Calculated properties

| compound | space group | case | method | remark | electron affinity [eV] | experiment |
|---|---|---|---|---|---|---|
| ordered In₀.₅Ga₀.₅S₀.₅Se₀.₅ | R3m | two-dimensional crystal, 4-layer-thick film | HSE03 | - | 4.48 | - |
| cinnabar cadmium(II) telluride | - | (101̄0) surface, film thickness 17.0 Å | HSE06@PBE | - | 3.89 | CdTe (F-43m): electron affinity 4.4 eV (approximate value) |
| zinc-blende aluminium arsenide | F4̄3m | (110) surface, film thickness 4.0 Å | r²SCAN | - | 3.62 | AlAs (zincblende, F-43m): electron affinity 3.5 eV (298 K) |
| tungstenite (tungsten(IV) sulfide) | P6₃/mmc | two-dimensional crystal, 5-layer-thick film | rev-vdW-DF2 | - | 4.28 | WS2 (R3m): electron affinity 3.62 eV (film, 1 layer, inverse photoemission with UPS) |
| ZrNBr | - | P substituting for N in a sheet, 1 in 8 | r²SCAN | doubtful | 4.65 | - |
| ordered W₀.₅Mo₀.₅Te₂ | Pmma | two-dimensional crystal, 2-layer-thick film | vdW-DF2 | - | 4.33 | - |
| Li₂HCl | R3̄m | (112̄0) surface, film thickness 11.6 Å | r²SCAN | - | 1.41 | - |
| PbGeS3 | P21/c | sheet, 1 layer | rev-vdW-DF2 | - | 3.89 | - |